OFR2 run on PdSe₂ (palladium selenide) (space group Pa3̄, #205) finished: theoretical Eg = 0.00 eV [measured: PdSe2 (layered pentagonal, Pbca): band gap 0.49 eV (300 K, photoconductor spectral response)]
LDA run on ZrTiS4 (space group P-3m1), -2.25% biaxial strain in the (0001) plane finished: strain energy Es = 11.80 meV/atom, direction-averaged in-plane stress σip (positive for tension) = -4.176 GPa
PBEsol run on Ga₂GeSe (space group I4̄2d, #122) finished: harmonic mean of the directional hole effective masses = 0.064 m_e, VRH shear modulus G = 32.13 GPa, Hill-averaged Young's modulus = 81.20 GPa, elastic stiffness c11 = 85.25 GPa, elastic stiffness c12 = 44.82 GPa
TASK run on Na₃LiH₄Se₄ (space group P1, #1) finished: electron band mass = 0.55 m_e
HSEsol run on SrCaO₄ (strontium calcium oxide) (space group P2/c, #13) finished: theoretical direct band gap = 5.277 eV
PBEsol run on MgLaAuP₂ (magnesium lanthanum gold phosphide) (space group P3m1, #156) finished: harmonic mean of the directional hole effective masses = 0.288 m_e, VRH shear modulus G = 42.79 GPa, Hill-averaged Young's modulus = 109.9 GPa, elastic stiffness c11 = 161.5 GPa, elastic stiffness c12 = 51.84 GPa
GFN1-xTB (tight binding) run on B₂PAs (space group Pmc2₁, #26), +2.4% (001) biaxial strain finished: lowest optical phonon frequency at Γ (imaginary shown as negative) = 129.3 cm⁻¹
r2SCAN run on MgCdZn2Te3S (space group Cm) finished: average volume per atom = 28.7 Å3/atom
PBEsol+D3 run on GeO₂ (space group Pna2₁, #33) finished: average volume per atom = 13.9 Å3/atom [measured: GeO2 (P42/mnm): volume 9.22 Å³/atom (diffraction)]
r2SCAN+D3(BJ) run on InSb₃SeTe₅ (space group R3m, #160) finished: mass density = 6.335 g/cm3, mean nearest-neighbour distance = 2.975 Å, a = 4.232 Å, unit-cell edge length c = 60.69 Å, avg. NN distance at the In site (6 neighbors) = 2.926 Å
PBEsol run on Ni₅AuSn₆ intermetallic (space group R3̄, #148) finished: DOS within ~0.4 eV of EF = 0.478 states/eV per atom
r2SCAN run on Y₂ZrZn intermetallic (space group P4mm, #99) finished: theoretical Eg = 0.00 eV
GLLB-SC run on ilmenite-type NaNbO₃, +2% (0001) biaxial strain finished: theoretical Eg = 6.57 eV [measured: unstrained NaNbO3 (Pbcm): band gap 3.4 eV (approximate typical value)]
PBEsol+SOC run on Ta₂TiCo₉ intermetallic (space group P3̄m1, #164) (remark: doubtful: it includes the strain energy of another functional's geometry) finished: mixing enthalpy with respect to Pm3̄m TiCo₃ and Pm3̄m TaCo₃ = -6.024 meV/atom
r2SCAN+rVV10 run on NbWSSe₃ (space group P3m1, #156), under 2 GPa finished: average volume per atom = 20.0 Å3/atom
r2SCAN run on NiF₃ (nickel fluoride) (space group Pm3̄m, #221) finished: average volume per atom = 12.6 Å3/atom
r2SCAN run on AgZn₂Ga intermetallic (space group R3m, #160) finished: a = 2.919 Å, unit-cell edge length c = 25.75 Å, mass density = 8.084 g/cm3, mean nearest-neighbour distance = 2.724 Å, shortest Ag–neighbor distance in the first coordination shell = 2.728 Å, longest Ag–neighbour distance in the first coordination sphere = 2.919 Å
r2SCAN run on Zn3CdTe4 (space group Amm2) finished: average volume per atom = 31.8 Å3/atom
B1WC run on Zn2Ga3AlO8 (space group R-3m) finished: theoretical direct band gap = 4.575 eV
PET-OMAD-S+D3(BJ) (machine-learned potential) run on AgHgPSe4 (space group Pc) finished: VRH shear modulus G = 19.34 GPa, Hill-averaged Young's modulus = 50.99 GPa, Γ-point frequency of the computational cell's topmost phonon branch = 413.1 cm⁻¹, isotropic Poisson ratio (VRH) = 0.318, speed of sound (longitudinal, polycrystalline) = 3.246 km/s, polycrystalline shear wave velocity = 1.677 km/s
PBEsol run on In3Ga5N8 (space group P3m1) finished: average volume per atom = 12.9 Å3/atom
HSE06 run on RbLaPbF₆ (rubidium lanthanum lead fluoride) (space group P3, #143) finished: theoretical direct band gap = 6.573 eV, harmonic mean of the directional hole effective masses = 3.744 m_e
HSE12s run on Y3Hg2Ga (space group P4/mmm) finished: average volume per atom = 24.9 Å3/atom
PBEsol run on SiGe (space group P-6m2), +1% biaxial strain in the (0001) plane, other dimensions held finished: theoretical direct band gap = 0.330 eV
r2SCAN run on NiCoS₂ (nickel cobalt sulfide) (space group R3̄m, #166) finished: lowest optical phonon frequency at Γ (imaginary shown as negative) = 119.5 cm⁻¹
PET-OMat-S (machine-learned potential) run on CaPtGeSi₂ (space group I4mm, #107) finished: B0 = 92 GPa
HSE06 run on ScSb₂S₄Br (space group C2/m, #12) finished: theoretical Eg = 1.95 eV
HSE06 run on K2TlInO4 (space group P2/m) finished: theoretical Eg = 2.55 eV
r2SCAN run on LaCuNiGe₂ (lanthanum copper nickel germanide) (space group I4̄m2, #119), at the lattice parameters of LaCuAuGe₂ finished: intrinsic resistivity at 300 K = 26.4 μΩ cm
PBEsol run on bixbyite In₂O₃, +3% (111) biaxial strain finished: average volume per atom = 13.5 Å3/atom [measured: unstrained In2O3 (Ia-3): volume 12.94 Å³/atom (diffraction)]
PET-MAD-S 1.6 (machine-learned potential) run on HfTi₃O₈ (hafnium titanium oxide) (space group C222, #21) finished: average volume per atom = 12.0 Å3/atom
HSE06 run on LaGa₃Al₄ intermetallic (space group P4/mmm, #123) finished: formation energy per atom = -0.29 eV atom⁻¹